1T-PdTe2, -3% biaxial strain in the (0001) plane by DFT (PBEsol) (remark: without LO-TO splitting) => maximum zone-center phonon frequency (no LO-TO splitting) 191 cm^-1
Be2GaN2Cl (space group P-6m2) by DFT (PBE) => lowest optical-branch frequency at the BZ center (negative for an imaginary mode) -214.5 cm^-1
ReAu2Cl6 (space group R-3) by r2SCAN+rVV10 (remark: not the ground state) => computed bandgap energy 0.9 eV
VSnTe4 (space group P2/m) by vdW-DF-cx (remark: not the ground state) => average DOS within approximately ±0.2 eV of the Fermi level 0.798 states/eV per atom, spin polarization ratio near the Fermi energy 30.53 %, maximum local spin moment 1.090 μ_B
Li6PAs (space group P-6m2) by PET-OMAD-S (machine-learned potential) => formation enthalpy -0.7 eV/atom
Ga4C (space group P-43m) by DFT-LDA => V/N 15 A^3/atom
C15 MgZn2 by r2SCAN meta-GGA => V/N 16 A^3/atom [experiment: MgZn2 (P63/mmc): volume = 16.23 Å³/atom (diffraction)]
GeSi7 (space group R3), -0.5% biaxial strain in the (0001) plane by PET-OMAD-S (machine-learned potential) => E_strained − E_unstrained 0.370 meV/atom, average in-plane stress (tensile positive) -0.612 GPa
cubic CsSnBr3 (space group Pm-3m), +2.4% biaxial strain in the (001) plane by DFT (PBEsol) => computed bandgap energy 0.4 eV
MnTe (space group P63/mmc), +0.5% biaxial strain in the (11-20) plane by PBE+rVV10L => total magnetic moment per atom 0.0 μB per atom
TaNbO5 (space group Pmc21) by DFT (PBEsol) => electron band mass 0.74 m0
SrCu2S2 (space group I4/mmm), on the lattice of BaCu2S2 by PBE0 => computed bandgap energy 2.5 eV
V2GeSn (space group R3m) by DFT (PBE) => formation enthalpy 0.5 eV/atom
Ge2SiN4 (space group Cc), -3% uniaxial strain along [010], other dimensions held by DFT (PBEsol) (remark: without LO-TO splitting) => maximum zone-center phonon frequency (no LO-TO splitting) 926 cm^-1
Ca4ZnO5 (space group I4/mmm), +1.6% uniaxial strain along [001] by r2SCAN meta-GGA => harmonic average of the effective mass of holes over crystal directions 1.076 m0, E_strained − E_unstrained 2.073 meV/atom, uniaxial normal stress (compression negative) 3.054 GPa
Ga3B3N5P (space group P3m1) by rev-vdW-DF2 => V/N 10 A^3/atom
Pb2FeTa6O18 (space group Cm) by PBE+U => computed gap between occupied and unoccupied bands at the sampled k-points (may overestimate the band gap, reported as 0 below 0.1 eV) 3.12 eV
GeSiO4 (space group P2), -1.5% uniaxial strain along [001] by DFT (PBEsol) => E_strained − E_unstrained 0.481 meV/atom, uniaxial normal stress (compression negative) -0.849 GPa
Sc3GaSi (space group Pm-3m) by DFT (PBE) (remark: doubtful) => average DOS within approximately ±0.2 eV of the Fermi level 0.653 states/eV per atom
YMnC (space group P4/nmm) by PW91 => average DOS within approximately ±0.2 eV of the Fermi level 0.877 states/eV per atom
Nb2VN3 (space group C2/m), +1% biaxial strain in the (001) plane by r2SCAN meta-GGA => V/N 10 A^3/atom
Au2As (space group Fd-3m) by HSE06+D3(BJ) => computed bandgap energy 0.0 eV
LiMgBi (space group P4/nmm) by PET-OMat-S (machine-learned potential) (remark: without LO-TO splitting) => maximum zone-center phonon frequency (no LO-TO splitting) 318 cm^-1
zinc-blende InSb (space group F-43m) by PBE+D3 (remark: without LO-TO splitting) => maximum zone-center phonon frequency (no LO-TO splitting) 170 cm^-1 [experiment: highest zone-centre phonon = 179.5 cm⁻¹ (300 K, THz-TDS and far-FTIR reflectivity)]
BaTi2V2O9 (space group Pmmn) by PBE+U => V/N 13 A^3/atom
K4PBr (space group R-3m), on the lattice of K4PCl by PW91 (remark: doubtful) => average DOS within approximately ±0.2 eV of the Fermi level 0.097 states/eV per atom
SnSiC2 (space group P3m1), P3m1 order with 38% unlike pairs by r2SCAN+rVV10 => electron band mass 0.39 m0
WMoS4 (space group R3m), +3% uniaxial strain along [11-20] by PBE+D3(BJ) => electron band mass 0.65 m0
GeTe, free-standing 2D crystal by SevenNet-0 (machine-learned potential) => lowest optical-branch frequency at the BZ center (negative for an imaginary mode) 53.38 cm^-1
Au2CuSn3 (space group P63/mmc), -2.25% biaxial strain in the (0001) plane, other dimensions held by PET-MAD-S 1.6 (machine-learned potential) => E_strained − E_unstrained 12.86 meV/atom, average in-plane stress (tensile positive) -4.479 GPa
MgTaO3 (space group Pm-3m) by DFT (PBEsol) => ρ 6.737 g/cm^3, average nearest-neighbor distance ⟨dNN⟩ 2.148 Å, cell length a 3.967 Å, average Mg-site bond length (12 nearest neighbors) 2.805 Å
NaSH (space group P21/m) by PBEsol+D3(BJ) => formation enthalpy -0.8 eV/atom [experiment: NaSH (R-3m): formation enthalpy = -56.3 kcal/mol]